According to BLYP, UAs2 (P4/nmm) has a spin moment of U of 1.73 μB. Measurements on it find an ordered moment of 1.61 μB (for U).